compound, space group, system, theory, polycrystalline longitudinal sound velocity [km/s], polycrystalline transverse sound velocity [km/s], elastic-constant Debye temperature TD [K], observed
CrZrCN, P4/mmm, -, PBEsol, 8.262, 4.867, 731.1, -
cubic CoCuAl2, "Fm-3m, No. 225", -, MACE-MPA-0 (machine-learned potential), 6.403, 3.173, 461.3, -
rhombohedral ordered Ge0.2Si0.8C, "R3m, No. 160", -, GFN1-xTB (tight binding), 10.23, 6.075, 887.8, -
antiperovskite Sc3InN, "Pm-3m, No. 221", -, PET-OMat-S (machine-learned potential), 6.639, 4.128, 518.0, -
wurtzite germanium carbide, "P63mc, No. 186", wurtzite starting geometry, PBEsol, 8.125, 5.093, 731.8, -
cubic Cu (copper), "Fm-3m, No. 225", -, GFN1-xTB (tight binding), 3.538, 1.487, 207.9, "longitudinal speed of sound = 4759 m/s, or 4.759 km/s (293 K), transverse speed of sound = 2325 m/s, or 2.325 km/s (fcc), Debye temperature = 344 K (fcc, 0 K, from elastic constants)"
cubic SrSn3, "Pm-3m, No. 221", -, MACE-MPA-0 (machine-learned potential), 3.091, 1.725, 186.1, -
diamond (carbon), -, -, non-SCC DFTB (tight binding), 18.61, 12.49, 2277, "longitudinal speed of sound = 18.3 km/s (diamond, average longitudinal velocity), transverse speed of sound = 12.3 km/s (diamond, derived from measured elastic constants), Debye temperature = 1860 K (diamond, approximate value)"
tetragonal CoSi2 (cobalt disilicide), "I4/mmm, No. 139", -, LDA, 7.502, 3.911, 577.5, "CoSi2 (Fm-3m): Debye temperature = 520 K (calorimetric, low-temperature specific heat)"
cubic La2FeAlO6, "Fm-3m, No. 225", -, MACE-MPA-0 (machine-learned potential), 6.684, 3.865, 563.9, -
B1 indium phosphide, -, -, MACE-MPA-0 (machine-learned potential), 4.763, 2.526, 304.2, "InP (F-43m): Debye temperature = 425 K; InP (zincblende, F-43m): longitudinal speed of sound = 5.13 km/s (300 K), transverse speed of sound = 3.1 km/s (300 K)"
orthorhombic YAlO3 (yttrium orthoaluminate), "Imma, No. 74", -, PBEsol+D3(BJ)-ATM, 7.963, 4.385, 677.4, "YAlO3 (Pnma): longitudinal speed of sound = 8.127 km/s (isotropic value from measured K); YAlO3 (perovskite structure, Pnma): transverse speed of sound = 4.57 km/s (polycrystal)"
cubic Pd2SbHg, "Fm-3m, No. 225", -, SevenNet-l3i5 (machine-learned potential), 3.292, 0.969, 123.3, -
rock-salt tantalum carbide, -, -, PET-OMAD-S (machine-learned potential), 5.938, 3.272, 489.0, "Debye temperature = 572 K (NaCl type, from elastic constants)"
cubic MoRu2Al, "Fm-3m, No. 225", using the MoCo2Al cell parameters, PET-OMat-S (machine-learned potential), 7.309, 3.391, 486.8, -
cubic AlP (aluminum phosphide), "F-43m, No. 216", using the AlAs cell parameters, MACE-MPA-0+D3(BJ) (machine-learned potential), 7.622, 4.603, 534.5, unstrained AlP (F-43m): Debye temperature = 687 K (300 K)
cubic LiPd7, "Fm-3m, No. 225", -, LDA, 5.000, 2.364, 330.1, -
cubic CsCdI3 (cesium cadmium triiodide), "Pm-3m, No. 221", -, SevenNet-0 (machine-learned potential), 2.590, 1.336, 126.1, -
rock-salt tin arsenide, "Fm-3m, No. 225", -, PET-OMAD-S (machine-learned potential), 3.962, 2.062, 240.6, Debye temperature = 235 K (calorimetric)
cubic Rb2MoO4 (rubidium molybdate), "Fd-3m, No. 227", -, PET-OMAD-S (machine-learned potential), 3.836, 2.143, 264.7, -
InFeO3, Pm-3m, -, SevenNet-0 (machine-learned potential), 5.241, 2.453, 365.4, -
cubic ordered Mg0.5Zn0.5In2O4, "F-43m, No. 216", -, MACE-MPA-0 (machine-learned potential), 5.782, 3.014, 425.0, -
cubic Sc3BSn, "Pm-3m, No. 221", -, LDA, 6.478, 4.055, 499.7, -
L12 PtFe3, -, -, PET-OMat-S (machine-learned potential), 4.006, 1.834, 261.3, -
rock-salt strontium oxide, -, -, MACE-MPA-0 (machine-learned potential), 5.742, 3.397, 431.1, "longitudinal speed of sound = 5.771 km/s (rock salt, single crystal, 298 K, Hill average from single-crystal constants, ultrasonic pulse), transverse speed of sound = 3.435 km/s (rock salt, single crystal, 298 K, Hill average from single-crystal constants, ultrasonic pulse), Debye temperature = 438.5 K (rock salt, 296 K, from elastic constants, Hill average of single-crystal elastic constants, ultrasonic pulse)"
rock-salt LaP, Fm-3m, -, PW91, 5.109, 2.985, 325.0, -
cubic Sr2TiReO6, "Fm-3m, No. 225", -, MACE-MPA-0 (machine-learned potential), 6.393, 3.381, 483.4, -
cubic PdTe2 (palladium ditelluride), "Pa-3, No. 205", -, LDA, 4.130, 1.972, 230.6, "PdTe2 (CdI2-type 1T, P-3m1): Debye temperature = 207 K (single crystal, calorimetric, specific heat)"
cubic PdSi (palladium monosilicide), "Pm-3m, No. 221", -, PW91, 4.633, 1.632, 225.7, -
cubic Sc3AlN, "Pm-3m, No. 221", -, MACE-MPA-0 (machine-learned potential), 7.872, 4.838, 616.6, -
GaP, R-3m, -, PBE+D3, 6.009, 3.550, 424.2, "GaP (F-43m): longitudinal speed of sound = 6.32 km/s (298 K), transverse speed of sound = 3.75 km/s; GaP (zincblende, F-43m): Debye temperature = 445 K"
lime (calcium oxide), -, -, MACE-MPA-0 (machine-learned potential), 7.926, 4.786, 652.0, "longitudinal speed of sound = 8.155 km/s (rock salt, 298 K, Hill average of single-crystal constants, ultrasonic pulse), transverse speed of sound = 4.88 km/s (rock salt, polycrystal), Debye temperature = 674.4 K (rock salt, 298 K, from elastic constants, Hill average, pulse ultrasonics)"